Relaxed structures from a DFT study of Co on Ga's site in Ga2O3 (C2/m)

They can include metastable forms and reference structures, such as a clean host or a free molecule. Learned potentials proposed many of the starting structures, and made any amorphous part.

A periodic cell (CoGa31O48, atomic moments summing to 3.8 μB), relaxed in r2SCAN with forces of up to 0.11 eV/Å left:
80
Lattice="7.5168 1.5199 -5.6385 -6.1282 7.5993 -0.0024 4.7396 7.5993 5.6432" pbc="T T T"
O 3.423 6.08 -5.289
Ga 5.316 3.035 -4.597
Ga 5.313 6.078 -4.598
O 7.225 3.024 -4.257
O 1.096 7.62 -4.264
Ga 8.221 4.547 -3.974
Ga 2.089 6.096 -3.978
Co 2.162 9.121 -3.959
O 4.93 1.522 -3.439
O 4.955 4.559 -3.438
O 4.947 7.601 -3.439
O 2.567 3.048 -2.207
O 2.561 6.086 -2.201
O 8.694 7.6 -2.204
O 2.526 9.121 -2.177
O 2.562 12.157 -2.199
Ga 5.42 4.562 -1.663
Ga -0.702 6.077 -1.669
Ga 5.426 7.598 -1.663
Ga -0.696 9.12 -1.678
Ga 5.425 10.634 -1.669
O 0.297 4.56 -1.375
O 6.422 6.08 -1.374
O 0.291 7.597 -1.373
O 6.425 9.117 -1.376
O 0.291 10.644 -1.373
O 6.422 12.153 -1.381
Ga 2.212 1.524 -1.059
Ga 2.204 4.562 -1.044
Ga 8.333 6.084 -1.043
Ga 2.193 7.59 -1.025
Ga 8.335 9.121 -1.045
Ga 2.193 10.651 -1.024
O 4.089 4.566 -0.353
O -2.033 6.073 -0.36
O 4.089 7.606 -0.354
O -2.03 9.123 -0.362
O 10.218 9.12 -0.355
O 4.091 10.638 -0.357
O 4.095 13.679 -0.356
O -4.082 7.598 0.312
O 2.035 3.037 0.351
O 2.034 6.08 0.359
O 8.163 7.6 0.35
O 2.033 9.121 0.364
O 8.163 10.642 0.352
O 2.035 12.165 0.358
Ga -2.203 7.596 1.03
Ga -2.207 10.638 1.037
Ga 3.928 12.165 1.044
Ga 3.926 15.208 1.041
Ga 3.923 6.083 1.051
Ga 3.927 9.124 1.051
O -0.296 4.552 1.376
O 5.832 6.085 1.375
O -0.299 7.597 1.374
O 5.835 9.129 1.374
O -0.3 10.642 1.373
O 5.835 12.169 1.372
Ga 0.695 6.074 1.664
Ga 6.831 7.607 1.658
Ga 0.693 9.12 1.665
Ga 6.834 10.651 1.663
Ga 0.699 12.163 1.663
O 3.562 4.558 2.201
O 3.575 7.603 2.21
O -2.572 9.112 2.195
O 3.57 10.646 2.204
O 3.571 13.686 2.2
O 1.175 9.12 3.435
O 1.18 12.152 3.434
O 1.178 15.197 3.426
Ga 4.046 7.597 3.989
Ga 4.04 10.639 3.979
Ga -2.094 12.152 3.971
O 5.038 9.122 4.272
O -1.093 13.669 4.266
Ga 0.813 10.635 4.598
Ga 0.818 13.673 4.583
O 2.706 10.638 5.286

A periodic cell (CoGa31O48, charge +2, atomic moments summing to 3.8 μB), relaxed in r2SCAN with forces of up to 0.18 eV/Å left:
80
Lattice="7.5168 1.5199 -5.6385 -6.1282 7.5993 -0.0024 4.7396 7.5993 5.6432" pbc="T T T"
O 3.439 6.077 -5.301
Ga 5.274 3.036 -4.615
Ga 5.328 6.08 -4.602
O 7.323 2.988 -4.224
O 1.193 7.663 -4.23
Ga 2.152 6.046 -3.967
Co 2.144 9.123 -3.965
O 4.98 1.529 -3.44
O 5 4.545 -3.449
O 4.93 7.611 -3.448
O 2.449 9.123 -2.254
O 2.572 3.057 -2.229
O 2.569 6.087 -2.195
O 8.712 7.6 -2.183
O 2.567 12.163 -2.18
Ga 5.418 4.562 -1.658
Ga -0.702 6.087 -1.652
Ga 5.43 7.599 -1.668
Ga -0.712 9.119 -1.655
Ga 5.429 10.635 -1.677
O 0.287 4.565 -1.372
O 6.417 6.08 -1.367
O 0.304 7.608 -1.387
O 6.426 9.119 -1.391
O 0.299 10.637 -1.39
O 6.425 12.153 -1.401
Ga 2.194 1.552 -1.102
Ga 2.197 4.555 -1.047
Ga 8.322 6.098 -1.025
Ga 2.177 7.549 -0.98
Ga 8.328 9.124 -1.046
Ga 2.178 10.698 -0.976
O 4.084 4.554 -0.356
O -2.062 6.114 -0.353
O 4.07 7.623 -0.382
O -2.071 9.084 -0.358
O 4.075 10.628 -0.383
O 10.237 9.123 -0.331
O 4.101 13.703 -0.331
O 2.034 3.026 0.338
O 2.031 9.126 0.32
O 8.151 10.639 0.341
O 2.035 6.065 0.364
O -4.2 7.593 0.353
O 8.143 7.609 0.36
O 2.039 12.184 0.376
Ga 3.926 9.122 1.036
Ga -2.21 10.634 1.041
Ga 3.879 15.22 1.029
Ga 3.918 6.069 1.056
Ga -2.139 7.597 1.053
Ga 3.932 12.179 1.053
O -0.301 10.624 1.348
O -0.287 4.559 1.383
O 5.814 6.073 1.391
O -0.261 7.597 1.365
O 5.822 9.122 1.376
O 5.84 12.179 1.355
Ga 6.814 10.642 1.645
Ga 0.764 3.085 1.687
Ga 0.719 6.075 1.69
Ga 6.805 7.598 1.661
Ga 0.719 9.124 1.666
Ga 0.681 12.151 1.661
O 3.541 4.544 2.205
O 3.564 7.602 2.197
O -2.605 9.093 2.187
O 3.575 10.649 2.188
O 3.618 13.721 2.204
O 1.203 9.114 3.432
O 1.203 12.136 3.421
O 1.151 15.195 3.445
Ga 4.037 7.594 3.97
Ga 4.032 10.644 3.965
Ga -2.105 12.147 3.972
O 5.022 9.121 4.303
O -1.103 13.666 4.303
Ga 0.812 13.638 4.543
Ga 0.814 10.623 4.584
O 2.719 10.624 5.299

A periodic cell (CoGa31O48, charge -2), relaxed in r2SCAN with forces of up to 0.38 eV/Å left:
80
Lattice="7.5168 1.5199 -5.6385 -6.1282 7.5993 -0.0024 4.7396 7.5993 5.6432" pbc="T T T"
O 3.421 6.069 -5.287
Ga 5.354 3.009 -4.594
Ga 5.306 6.066 -4.598
O 7.222 2.993 -4.316
O 1.121 7.666 -4.245
Ga 8.226 4.462 -3.973
Ga 2.069 6.156 -3.974
Co 2.377 9.228 -3.891
O 4.906 7.611 -3.451
O 4.9 1.516 -3.439
O 4.948 4.547 -3.444
O 2.582 3.052 -2.211
O 2.571 6.088 -2.191
O 8.686 7.597 -2.217
O 2.554 12.163 -2.188
O 2.45 9.133 -2.067
Ga 5.407 4.576 -1.67
Ga -0.719 6.071 -1.683
Ga 5.388 7.608 -1.67
Ga -0.67 9.124 -1.701
Ga 5.403 10.625 -1.669
O 0.3 4.565 -1.373
O 6.409 6.099 -1.389
O 6.416 9.111 -1.383
O 0.273 10.666 -1.354
O 6.417 12.138 -1.379
O 0.26 7.582 -1.333
Ga 2.228 1.51 -1.082
Ga 2.207 4.565 -1.048
Ga 8.331 6.088 -1.047
Ga 2.169 7.598 -1.017
Ga 8.336 9.111 -1.043
Ga 2.18 10.655 -1.008
O -2.027 6.052 -0.353
O -2.006 9.14 -0.374
O 10.215 9.111 -0.371
O 4.094 13.668 -0.362
O 4.091 4.579 -0.347
O 4.083 7.607 -0.331
O 4.09 10.641 -0.337
O -4.074 7.614 0.192
O 2.041 3.05 0.334
O 8.18 7.596 0.331
O 2.024 6.083 0.366
O 2.021 9.123 0.432
O 8.172 10.635 0.35
O 2.027 12.165 0.362
Ga -2.229 7.603 0.991
Ga -2.216 10.641 1.025
Ga 3.937 12.169 1.044
Ga 3.918 6.089 1.063
Ga 3.915 9.123 1.075
Ga 3.997 15.214 1.052
O -0.3 4.508 1.388
O 5.835 6.083 1.36
O -0.326 7.575 1.392
O 5.839 9.136 1.359
O -0.314 10.641 1.389
O 5.84 12.181 1.383
Ga 6.845 7.61 1.626
Ga 0.674 6.043 1.657
Ga 0.662 9.104 1.686
Ga 6.842 10.664 1.66
Ga 0.696 12.159 1.67
O 3.561 4.555 2.199
O 3.588 7.599 2.232
O -2.575 9.11 2.187
O 3.571 10.658 2.213
O 3.553 13.679 2.193
O 1.16 9.116 3.447
O 1.174 12.145 3.44
O 1.214 15.187 3.377
Ga 4.072 7.599 4.018
Ga 4.044 10.642 3.987
Ga -2.096 12.141 3.971
O 5.063 9.133 4.211
O -1.087 13.654 4.228
Ga 0.81 10.632 4.615
Ga 0.812 13.683 4.582
O 2.707 10.632 5.284

A periodic cell (CoGa31O48, charge -2, atomic moments summing to 2.1 μB), relaxed in r2SCAN:
80
Lattice="7.5168 1.5199 -5.6385 -6.1282 7.5993 -0.0024 4.7396 7.5993 5.6432" pbc="T T T"
O 3.416 6.083 -5.29
Ga 5.315 3.04 -4.589
Ga 5.306 6.078 -4.596
O 7.168 3.067 -4.279
O 1.037 7.572 -4.273
Ga 8.199 4.523 -3.983
Ga 2.072 6.117 -3.979
Co 2.161 9.12 -3.964
O 4.894 1.519 -3.441
O 4.917 4.569 -3.432
O 4.958 7.598 -3.44
O 2.572 3.045 -2.197
O 2.571 6.084 -2.201
O 8.69 7.599 -2.214
O 2.572 12.157 -2.21
O 2.605 9.121 -2.121
Ga 5.42 4.561 -1.667
Ga -0.699 6.076 -1.681
Ga 5.411 7.6 -1.661
Ga -0.684 9.121 -1.696
Ga 5.411 10.63 -1.666
O 0.306 4.561 -1.378
O 6.423 6.081 -1.381
O 0.297 7.595 -1.373
O 6.423 9.116 -1.376
O 0.298 10.646 -1.374
O 6.418 12.149 -1.375
Ga 8.335 6.076 -1.057
Ga 2.224 1.512 -1.043
Ga 2.212 4.566 -1.042
Ga 2.214 7.611 -1.048
Ga 8.335 9.119 -1.049
Ga 2.213 10.631 -1.049
O -2.013 6.056 -0.362
O -2.003 9.142 -0.366
O 10.206 9.12 -0.36
O 4.085 13.664 -0.364
O 4.097 4.567 -0.347
O 4.107 7.592 -0.322
O 4.106 10.645 -0.328
O -4.03 7.601 0.265
O 8.16 7.595 0.337
O 8.158 10.643 0.35
O 2.031 12.157 0.345
O 2.037 3.044 0.353
O 2.035 6.084 0.355
O 2.036 9.119 0.39
Ga -2.219 7.596 1.023
Ga -2.207 10.639 1.035
Ga 3.925 12.158 1.043
Ga 3.925 15.199 1.046
Ga 3.923 6.086 1.06
Ga 3.92 9.122 1.068
O -0.302 4.552 1.376
O 5.836 6.084 1.372
O -0.308 7.597 1.376
O 5.836 9.133 1.377
O -0.3 10.648 1.381
O 5.83 12.165 1.388
Ga 0.691 6.072 1.652
Ga 6.836 7.609 1.653
Ga 0.686 9.119 1.666
Ga 6.84 10.655 1.673
Ga 0.71 12.164 1.663
O 3.566 4.56 2.203
O 3.577 7.6 2.229
O -2.554 9.12 2.193
O 3.562 10.647 2.217
O 3.527 13.665 2.201
O 1.165 9.123 3.438
O 1.169 12.159 3.439
O 1.199 15.198 3.409
Ga 4.053 7.6 4.011
Ga 4.04 10.641 3.991
Ga -2.092 12.154 3.976
O -1.084 13.669 4.249
O 5.052 9.126 4.25
Ga 0.808 10.643 4.602
Ga 0.825 13.69 4.598
O 2.693 10.651 5.281

A periodic cell (CoGa31O48, charge -1, atomic moments summing to 2.9 μB), relaxed in r2SCAN:
80
Lattice="7.5168 1.5199 -5.6385 -6.1282 7.5993 -0.0024 4.7396 7.5993 5.6432" pbc="T T T"
O 3.419 6.082 -5.286
Ga 5.319 3.04 -4.591
Ga 5.308 6.078 -4.598
O 7.17 3.066 -4.28
O 1.04 7.571 -4.28
Ga 8.198 4.522 -3.983
Ga 2.07 6.117 -3.979
Co 2.162 9.119 -3.964
O 4.899 1.52 -3.442
O 4.921 4.57 -3.433
O 4.958 7.599 -3.439
O 2.569 3.045 -2.197
O 2.566 6.083 -2.2
O 8.684 7.6 -2.214
O 2.567 12.157 -2.209
O 2.59 9.12 -2.119
Ga 5.42 4.561 -1.668
Ga -0.699 6.076 -1.681
Ga 5.413 7.6 -1.662
Ga -0.68 9.122 -1.697
Ga 5.413 10.63 -1.666
O 0.304 4.561 -1.376
O 6.42 6.081 -1.38
O 0.292 7.594 -1.37
O 6.419 9.115 -1.373
O 0.293 10.648 -1.369
O 6.415 12.15 -1.373
Ga 8.333 6.076 -1.056
Ga 2.224 1.51 -1.044
Ga 2.209 4.565 -1.041
Ga 2.209 7.611 -1.045
Ga 8.333 9.119 -1.047
Ga 2.209 10.631 -1.047
O 4.094 4.569 -0.351
O -2.014 6.055 -0.365
O -2.003 9.143 -0.369
O 10.205 9.12 -0.365
O 4.083 13.664 -0.369
O 4.106 7.593 -0.327
O 4.105 10.645 -0.333
O -4.027 7.601 0.264
O 8.163 7.595 0.339
O 2.034 12.156 0.35
O 2.039 3.045 0.357
O 2.037 6.085 0.359
O 2.038 9.119 0.398
O 8.161 10.643 0.354
Ga -2.217 7.597 1.02
Ga -2.205 10.639 1.034
Ga 3.929 12.159 1.042
Ga 3.929 15.2 1.045
Ga 3.925 6.086 1.058
Ga 3.923 9.122 1.067
O -0.3 4.552 1.374
O 5.839 6.083 1.368
O -0.307 7.597 1.376
O 5.839 9.133 1.375
O -0.299 10.648 1.382
O 5.833 12.165 1.385
Ga 0.688 6.072 1.652
Ga 6.836 7.609 1.652
Ga 0.685 9.119 1.668
Ga 6.839 10.655 1.674
Ga 0.708 12.164 1.663
O 3.57 4.56 2.203
O 3.584 7.6 2.228
O -2.554 9.119 2.194
O 3.568 10.648 2.217
O 3.532 13.666 2.2
O 1.159 9.123 3.44
O 1.167 12.158 3.439
O 1.198 15.197 3.407
Ga 4.058 7.601 4.012
Ga 4.043 10.641 3.991
Ga -2.091 12.154 3.976
O -1.086 13.669 4.249
O 5.05 9.127 4.253
Ga 0.805 10.643 4.604
Ga 0.823 13.691 4.598
O 2.692 10.65 5.276

A periodic cell (CoGa31O48, charge +1, atomic moments summing to 4.8 μB), relaxed in r2SCAN:
80
Lattice="7.5168 1.5199 -5.6385 -6.1282 7.5993 -0.0024 4.7396 7.5993 5.6432" pbc="T T T"
O 3.431 6.086 -5.292
Ga 5.263 3.039 -4.606
Ga 5.325 6.08 -4.598
O 1.114 7.636 -4.257
O 7.242 3.009 -4.249
Ga 8.256 4.574 -3.963
Ga 2.122 6.068 -3.977
Co 2.075 9.122 -3.985
O 4.946 1.524 -3.441
O 4.971 4.552 -3.441
O 4.962 7.595 -3.436
O 2.546 9.12 -2.253
O 2.565 3.05 -2.215
O 2.565 6.089 -2.206
O 8.698 7.595 -2.198
O 2.568 12.152 -2.195
Ga 5.426 4.553 -1.66
Ga -0.697 6.083 -1.658
Ga 5.437 7.592 -1.66
Ga -0.71 9.116 -1.667
Ga 5.437 10.64 -1.664
O 0.295 4.561 -1.375
O 6.425 6.07 -1.367
O 0.311 7.607 -1.401
O 6.425 9.117 -1.377
O 0.308 10.629 -1.403
O 6.427 12.164 -1.384
Ga 2.208 1.538 -1.063
Ga 8.327 9.122 -1.056
Ga 2.203 4.559 -1.047
Ga 8.328 6.085 -1.036
Ga 2.199 7.573 -1.016
Ga 2.197 10.665 -1.011
O 4.09 4.557 -0.356
O -2.039 6.092 -0.353
O 4.085 7.61 -0.367
O -2.043 9.109 -0.357
O 4.087 10.635 -0.367
O 10.216 9.122 -0.343
O 4.094 13.694 -0.344
O 2.036 3.028 0.348
O 2.035 9.121 0.325
O 8.145 10.644 0.343
O 2.037 6.072 0.355
O -4.107 7.598 0.387
O 8.143 7.603 0.356
O 2.039 12.169 0.362
Ga 3.928 9.123 1.042
Ga -2.2 10.637 1.042
Ga 3.925 12.169 1.05
Ga 3.876 15.208 1.036
Ga 3.923 6.078 1.05
Ga -2.183 7.598 1.057
O -0.286 4.548 1.376
O 5.824 6.082 1.389
O -0.279 7.596 1.359
O 5.825 9.124 1.384
O -0.29 10.639 1.352
O 5.832 12.177 1.366
Ga 0.707 6.075 1.67
Ga 6.816 7.604 1.672
Ga 0.706 9.121 1.655
Ga 6.816 10.646 1.658
Ga 0.696 12.162 1.663
O 3.556 4.556 2.203
O 3.564 7.604 2.203
O -2.562 9.117 2.201
O 3.57 10.644 2.199
O 3.584 13.699 2.206
O 1.185 9.119 3.426
O 1.189 12.155 3.431
O 1.161 15.2 3.451
Ga 4.034 7.599 3.978
Ga 4.037 10.64 3.975
Ga -2.097 12.158 3.972
O 5.029 9.119 4.304
O -1.1 13.677 4.3
Ga 0.816 10.635 4.581
Ga 0.819 13.663 4.581
O 2.707 10.63 5.293

A periodic cell (CoGa31O48), relaxed in r2SCAN:
80
Lattice="7.5168 1.5199 -5.6385 -6.1282 7.5993 -0.0024 4.7396 7.5993 5.6432" pbc="T T T"
O 3.422 6.074 -5.291
Ga 5.32 3.044 -4.593
Ga 5.311 6.096 -4.597
O 7.233 3.031 -4.26
O 1.106 7.614 -4.268
Ga 8.218 4.562 -3.973
Ga 2.09 6.086 -3.977
Ga 2.128 9.121 -3.962
O 4.952 7.657 -3.484
O 4.952 1.523 -3.432
O 4.955 4.57 -3.438
O 2.573 3.038 -2.199
O 2.575 6.079 -2.203
O 8.687 7.603 -2.209
O 2.568 9.12 -2.186
O 2.564 12.157 -2.201
Ga 5.421 4.564 -1.661
Ga -0.697 6.085 -1.658
Ga 5.418 7.617 -1.7
Ga -0.699 9.109 -1.66
Ga 5.417 10.61 -1.696
O 0.295 4.561 -1.37
O 6.415 6.092 -1.393
O 0.307 7.598 -1.377
O 6.426 9.113 -1.352
O 0.286 10.639 -1.371
O 6.415 12.136 -1.393
Ga 2.207 1.519 -1.042
Ga 2.205 4.561 -1.039
Ga 8.331 6.085 -1.045
Ga 2.21 7.596 -1.035
Ga 8.334 9.118 -1.039
Ga 2.198 10.638 -1.036
O 4.098 7.596 -0.36
O 10.222 9.118 -0.35
O 4.093 10.636 -0.362
O 4.095 13.681 -0.351
O 4.089 4.553 -0.349
O -2.035 6.117 -0.337
O -2.034 9.082 -0.337
O 2.034 3.038 0.355
O 2.028 6.083 0.362
O -4.044 7.597 0.372
O 8.165 7.595 0.359
O 2.026 9.112 0.366
O 8.169 10.639 0.359
O 2.035 12.159 0.354
Co -2.212 7.6 0.955
Ga 3.926 9.118 1.044
Ga -2.21 10.621 1.049
Ga 3.929 12.158 1.042
Ga 3.929 15.202 1.048
Ga 3.923 6.072 1.051
O -0.302 4.555 1.37
O 5.834 6.073 1.376
O -0.346 7.597 1.378
O 5.833 9.122 1.387
O -0.302 10.643 1.374
O 5.837 12.163 1.377
Ga 0.669 6.088 1.658
Ga 6.825 7.598 1.663
Ga 0.667 9.108 1.66
Ga 6.833 10.641 1.667
Ga 0.706 12.155 1.667
O 3.564 4.545 2.209
O 3.578 7.595 2.204
O -2.563 9.057 2.158
O 3.576 10.64 2.203
O 3.574 13.68 2.209
O 1.172 9.111 3.43
O 1.185 12.154 3.442
O 1.169 15.195 3.439
Ga 4.039 7.591 3.98
Ga 4.044 10.633 3.979
Ga -2.089 12.147 3.978
O 5.038 9.11 4.28
O -1.09 13.67 4.271
Ga 0.811 10.627 4.594
Ga 0.817 13.674 4.597
O 2.706 10.642 5.284

A periodic cell (CoGa31O48, atomic moments summing to 2 μB), relaxed in r2SCAN with forces of up to 0.12 eV/Å left:
80
Lattice="7.5168 1.5199 -5.6385 -6.1282 7.5993 -0.0024 4.7396 7.5993 5.6432" pbc="T T T"
O 3.417 6.073 -5.29
Ga 5.317 3.04 -4.597
Ga 5.299 6.077 -4.57
O 7.226 3.04 -4.259
O 1.097 7.611 -4.268
Ga 8.218 4.565 -3.972
Ga 2.084 6.087 -3.976
Ga 2.111 9.124 -3.976
O 4.949 1.521 -3.442
O 4.945 4.55 -3.43
O 4.932 7.591 -3.425
O 2.547 3.049 -2.208
O 2.558 6.079 -2.203
O 8.696 7.6 -2.207
O 2.571 9.118 -2.2
O 2.584 12.156 -2.204
Ga 5.426 4.557 -1.659
Ga 5.425 7.589 -1.661
Ga -0.7 9.127 -1.673
Ga 5.426 10.602 -1.688
Ga -0.709 6.097 -1.649
O 0.28 4.569 -1.363
O 6.43 6.072 -1.374
O 0.298 7.608 -1.372
O 6.432 9.102 -1.366
O 0.304 10.642 -1.378
O 6.416 12.133 -1.401
Ga 2.21 1.523 -1.048
Ga 2.197 4.562 -1.041
Ga 8.338 6.081 -1.043
Ga 2.207 7.598 -1.042
Ga 8.339 9.118 -1.042
Ga 2.208 10.636 -1.043
O 4.088 4.566 -0.357
O 10.223 9.119 -0.352
O -2.038 9.16 -0.382
O 4.1 10.632 -0.364
O -2.038 6.113 -0.305
O 4.093 7.594 -0.349
O 4.097 13.678 -0.35
O -4.091 7.603 0.335
O 2.029 3.042 0.354
O 2.029 6.08 0.358
O 8.167 7.595 0.356
O 2.037 9.117 0.357
O 8.165 10.639 0.354
O 2.042 12.157 0.356
Co -2.196 7.578 1.002
Ga 3.928 9.115 1.045
Ga -2.197 10.624 1.016
Ga 3.928 12.159 1.045
Ga 3.926 15.199 1.047
Ga 3.922 6.071 1.051
O -0.306 4.559 1.384
O 5.834 6.076 1.379
O -0.309 7.606 1.368
O 5.834 9.118 1.379
O -0.292 10.646 1.375
O 5.833 12.164 1.367
Ga 0.687 6.082 1.66
Ga 6.831 7.598 1.665
Ga 0.695 9.122 1.661
Ga 6.827 10.642 1.659
Ga 0.711 12.161 1.67
O 3.565 4.534 2.198
O 3.569 7.593 2.206
O -2.545 9.052 2.156
O 3.572 10.638 2.202
O 3.569 13.681 2.214
O 1.179 9.117 3.433
O 1.189 12.164 3.448
O 1.177 15.192 3.437
Ga 4.04 7.593 3.979
Ga 4.038 10.638 3.98
Ga -2.095 12.141 3.97
O 5.035 9.116 4.269
O -1.099 13.664 4.26
Ga 0.811 10.632 4.596
Ga 0.803 13.682 4.607
O 2.703 10.647 5.292

A periodic cell (CoGa31O48, atomic moments summing to 3.9 μB), relaxed in r2SCAN:
80
Lattice="7.5168 1.5199 -5.6385 -6.1282 7.5993 -0.0024 4.7396 7.5993 5.6432" pbc="T T T"
O 3.418 6.069 -5.289
Ga 5.316 3.038 -4.597
Ga 5.313 6.074 -4.607
O 7.227 3.037 -4.263
O 1.096 7.603 -4.268
Ga 8.22 4.56 -3.972
Ga 2.085 6.078 -3.982
Ga 2.101 9.119 -3.979
O 4.951 1.518 -3.442
O 4.955 4.556 -3.44
O 4.959 7.583 -3.428
O 2.562 3.044 -2.208
O 2.564 6.082 -2.208
O 8.685 7.603 -2.206
O 2.572 9.117 -2.203
O 2.57 12.157 -2.201
Ga 5.426 4.556 -1.665
Ga -0.71 6.073 -1.665
Ga 5.424 7.594 -1.651
Ga -0.71 9.118 -1.668
Ga 5.419 10.635 -1.655
O 0.299 4.556 -1.379
O 6.426 6.075 -1.372
O 0.288 7.596 -1.374
O 6.422 9.116 -1.378
O 0.299 10.636 -1.382
O 6.421 12.154 -1.375
Ga 2.218 1.522 -1.042
Ga 2.205 4.561 -1.048
Ga 8.335 6.08 -1.041
Ga 2.198 7.597 -1.049
Ga 8.33 9.119 -1.039
Ga 2.202 10.636 -1.044
O 4.091 4.571 -0.357
O -2.039 6.029 -0.364
O 10.221 9.117 -0.354
O -2.038 9.166 -0.365
O 4.095 13.679 -0.357
O 4.088 7.601 -0.348
O 4.088 10.633 -0.347
O 2.03 3.045 0.354
O 2.031 6.084 0.353
O -4.08 7.597 0.351
O 8.164 7.599 0.355
O 2.03 9.114 0.354
O 8.163 10.635 0.353
O 2.035 12.158 0.354
Ga 3.926 6.083 1.046
Ga -2.204 10.641 1.031
Ga 3.919 12.154 1.046
Ga 3.926 15.198 1.042
Co -2.186 7.596 1.068
Ga 3.923 9.118 1.052
O -0.296 4.556 1.378
O 5.835 6.086 1.377
O -0.309 7.599 1.356
O 5.834 9.118 1.376
O -0.297 10.646 1.372
O 5.827 12.158 1.372
Ga 0.702 6.072 1.66
Ga 6.837 7.603 1.673
Ga 0.697 9.129 1.658
Ga 6.829 10.641 1.663
Ga 0.701 12.164 1.663
O 3.564 4.563 2.2
O 3.563 7.599 2.208
O -2.561 9.132 2.208
O 3.563 10.635 2.21
O 3.566 13.678 2.2
O 1.166 9.11 3.429
O 1.174 12.15 3.434
O 1.189 15.196 3.442
Ga 4.043 7.594 3.98
Ga 4.046 10.631 3.982
Ga -2.088 12.156 3.971
O 5.045 9.111 4.269
O -1.086 13.675 4.264
Ga 0.812 10.631 4.592
Ga 0.825 13.671 4.599
O 2.704 10.625 5.283

A periodic cell (CoGa31O48, charge +2), relaxed in r2SCAN with forces of up to 0.11 eV/Å left:
80
Lattice="7.5168 1.5199 -5.6385 -6.1282 7.5993 -0.0024 4.7396 7.5993 5.6432" pbc="T T T"
O 3.432 6.091 -5.297
Ga 5.32 3.041 -4.605
Ga 5.307 6.075 -4.623
O 7.232 3.03 -4.278
O 1.101 7.611 -4.257
Ga 8.209 4.562 -3.986
Ga 2.092 6.081 -3.989
Ga 2.113 9.123 -3.972
O 4.976 7.696 -3.486
O 4.949 1.52 -3.437
O 4.954 4.574 -3.447
O 2.59 3.035 -2.205
O 2.588 6.088 -2.215
O 8.683 7.607 -2.225
O 2.573 9.123 -2.199
O 2.571 12.154 -2.216
Ga 5.416 4.56 -1.669
Ga -0.689 6.082 -1.664
Ga 5.427 7.61 -1.668
Ga -0.705 9.108 -1.67
Ga 5.42 10.62 -1.666
O 0.303 4.562 -1.369
O 6.418 6.087 -1.4
O 6.45 9.116 -1.412
O 0.284 10.634 -1.37
O 6.421 12.139 -1.41
O 0.303 7.601 -1.334
Ga 2.213 4.565 -1.052
Ga 8.34 6.083 -1.051
Ga 2.208 1.527 -1.049
Ga 2.222 7.594 -1.043
Ga 8.364 9.121 -1.047
Ga 2.199 10.645 -1.037
O 4.089 4.557 -0.354
O 4.101 7.603 -0.364
O 10.23 9.119 -0.356
O 4.091 10.63 -0.367
O 4.096 13.682 -0.355
O -2.022 6.14 -0.316
O -2.026 9.06 -0.311
O 8.166 7.6 0.341
O 8.174 10.643 0.337
O 2.037 12.159 0.344
O 2.044 3.029 0.356
O 2.031 6.091 0.354
O -4.007 7.597 0.391
O 2.027 9.109 0.352
Ga 3.925 6.077 1.047
Co -2.187 7.597 0.986
Ga 3.927 9.121 1.039
Ga -2.209 10.642 1.027
Ga 3.93 12.163 1.036
Ga 3.927 15.202 1.034
O -0.379 7.6 1.341
O 5.852 9.126 1.329
O -0.314 4.561 1.359
O 5.837 6.082 1.37
O -0.309 10.646 1.362
O 5.842 12.159 1.361
Ga 0.689 6.069 1.646
Ga 0.688 9.132 1.643
Ga 6.841 7.602 1.66
Ga 6.851 10.646 1.659
Ga 0.708 12.162 1.656
O 3.564 4.544 2.205
O 3.588 7.601 2.198
O -2.54 9.015 2.153
O 3.583 10.639 2.197
O 3.575 13.685 2.208
O 1.173 9.106 3.407
O 1.195 12.16 3.433
O 1.171 15.2 3.442
Ga 4.047 7.596 3.976
Ga 4.051 10.634 3.977
Ga -2.087 12.155 3.979
O 5.051 9.113 4.271
O -1.084 13.675 4.287
Ga 0.819 10.627 4.58
Ga 0.82 13.672 4.586
O 2.706 10.646 5.272

A periodic cell (CoGa31O48, charge +2, atomic moments summing to 1.9 μB), relaxed in r2SCAN with forces of up to 0.21 eV/Å left:
80
Lattice="7.5168 1.5199 -5.6385 -6.1282 7.5993 -0.0024 4.7396 7.5993 5.6432" pbc="T T T"
O 3.43 6.09 -5.291
Ga 5.311 3.04 -4.599
Ga 5.306 6.068 -4.616
O 7.227 3.028 -4.278
O 1.098 7.614 -4.265
Ga 8.208 4.559 -3.981
Ga 2.087 6.085 -3.985
Ga 2.106 9.121 -3.958
O 4.989 7.691 -3.489
O 4.945 1.518 -3.43
O 4.95 4.571 -3.439
O 2.584 3.037 -2.199
O 2.583 6.088 -2.211
O 8.676 7.609 -2.222
O 2.58 9.124 -2.192
O 2.568 12.152 -2.21
Ga 5.416 4.559 -1.66
Ga -0.686 6.083 -1.658
Ga 5.426 7.618 -1.66
Ga -0.697 9.102 -1.663
Ga 5.42 10.609 -1.654
O 0.299 4.558 -1.364
O 6.413 6.088 -1.405
O 6.442 9.116 -1.392
O 0.279 10.633 -1.368
O 6.413 12.137 -1.399
O 0.304 7.597 -1.339
Ga 2.205 1.528 -1.047
Ga 2.21 4.567 -1.046
Ga 8.329 6.084 -1.044
Ga 2.215 7.6 -1.039
Ga 8.34 9.118 -1.03
Ga 2.192 10.638 -1.033
O 4.094 7.599 -0.357
O 4.085 10.631 -0.359
O 4.088 13.68 -0.351
O 4.084 4.555 -0.348
O -2.028 6.139 -0.312
O -2.03 9.055 -0.308
O 10.217 9.118 -0.35
O 8.167 10.646 0.35
O 2.03 12.157 0.348
O 2.044 3.022 0.362
O 2.025 6.089 0.36
O -4.002 7.595 0.406
O 8.16 7.596 0.353
O 2.02 9.106 0.364
Co -2.186 7.595 0.991
Ga -2.209 10.645 1.032
Ga 3.918 12.157 1.041
Ga 3.921 15.199 1.038
Ga 3.92 6.077 1.053
Ga 3.922 9.118 1.05
O -0.386 7.6 1.333
O -0.314 4.555 1.363
O 5.827 6.08 1.377
O 5.835 9.125 1.365
O -0.314 10.647 1.375
O 5.833 12.162 1.367
Ga 0.68 6.068 1.648
Ga 6.827 7.603 1.666
Ga 0.679 9.132 1.652
Ga 6.836 10.642 1.664
Ga 0.701 12.164 1.661
O 3.555 4.544 2.212
O 3.571 7.596 2.21
O -2.525 9.018 2.154
O 3.57 10.637 2.207
O 3.569 13.682 2.215
O 1.163 9.102 3.417
O 1.191 12.156 3.438
O 1.167 15.196 3.451
Ga 4.037 7.592 3.986
Ga 4.046 10.632 3.982
Ga -2.092 12.152 3.985
O 5.045 9.107 4.29
O -1.089 13.673 4.292
Ga 0.813 10.625 4.588
Ga 0.813 13.665 4.59
O 2.701 10.642 5.279
